Ca2CoIrO6 (space group P21/c) by DFT-r2SCAN -> average volume per atom 11 Å³ per atom
Ba2Ir5B4 (space group Fmmm, #69) by DFT-r2SCAN -> average volume per atom 15 Å³ per atom
La4Sb3S (space group R-3m) by r2SCAN+rVV10 -> average volume per atom 32 Å³ per atom
TiAl3C3 (space group P6_3/mmc, #194) by DFT-r2SCAN -> average volume per atom 11 Å³ per atom
AcRh2Sn2 (space group P4/nmm) by DFT-r2SCAN -> average volume per atom 23 Å³ per atom
Fe8Al2Si (space group R-3m, #166) by DFT-r2SCAN -> average volume per atom 12 Å³ per atom
Rh3P2 (space group P-4m2, #115) by DFT (LDA) -> average volume per atom 13 Å³ per atom
K2NiF4-type K2CoF4 by DFT-r2SCAN -> average volume per atom 15 Å³ per atom
SrPd6Sn4 (space group P-6m2) by DFT-PBEsol -> average volume per atom 19 Å³ per atom
Sr4GeN4 (space group P-1, #2), no spin by r2SCAN+rVV10 -> average volume per atom 18 Å³ per atom
CaBeSn2P4 (space group I-4, #82) by B3LYP -> average volume per atom 25 Å³ per atom
cryolite (Na3AlF6) by r2SCAN+rVV10 -> average volume per atom 11 Å³ per atom [lab value: volume = 11.79 Å³/atom (295 K, diffraction)]
Cu22Si7 (space group Fm-3m, #225) by DFT-r2SCAN -> average volume per atom 12 Å³ per atom
SmPdGa3 (space group I-4m2, #119) by DFT-r2SCAN -> average volume per atom 19 Å³ per atom
Sc2TeO6 (space group P212121) by DFT-r2SCAN -> average volume per atom 12 Å³ per atom
TlAc3O6 (space group Cmc2_1, #36) by DFT-r2SCAN -> average volume per atom 18 Å³ per atom
MgCd2Te3 (space group Cc) by HSEsol -> average volume per atom 34 Å³ per atom
Ca2Ni2Cu (space group Cmce, #64) by r2SCAN+rVV10 -> average volume per atom 18 Å³ per atom
SrPbO2 (space group C2/c, #15) by r2SCAN0 -> average volume per atom 18 Å³ per atom
Sc3Hf2Sb3 (space group P6_3/mcm, #193) by r2SCAN+rVV10 -> average volume per atom 22 Å³ per atom
Y2Co5B4 (space group Fmmm, #69) by DFT-r2SCAN -> average volume per atom 11 Å³ per atom
ilmenite ZnSnO3 by r2SCAN+U -> average volume per atom 11 Å³ per atom
15R-ZnS (space group R3m) by r2SCAN+rVV10 -> average volume per atom 19 Å³ per atom [lab value: volume = 19.85 Å³/atom (15-layer polytype, diffraction)]
CaNiIn2 (space group Cmcm, #63) by DFT-r2SCAN -> average volume per atom 21 Å³ per atom
NiRhB (space group Pnma, #62) by DFT-r2SCAN -> average volume per atom 10 Å³ per atom
Ba3In (space group P6_3/m, #176) by revTPSS -> average volume per atom 46 Å³ per atom
TbZnPO (space group P4/nmm, #129) by DFT-r2SCAN -> average volume per atom 16 Å³ per atom
Lu3Ga5O12 garnet by DFT-r2SCAN -> average volume per atom 11 Å³ per atom
Hf2Au (space group I4/mmm) by DFT-r2SCAN -> average volume per atom 20 Å³ per atom [lab value: volume = 20.19 Å³/atom (diffraction)]
TaMo2 (space group Fd-3m, #227) by r2SCAN+rVV10 -> average volume per atom 17 Å³ per atom
PdIn6Sn2 (space group C2) by r2SCAN+rVV10 -> average volume per atom 25 Å³ per atom
CaSc4O6 (space group Cmcm, #63) by DFT-r2SCAN -> average volume per atom 12 Å³ per atom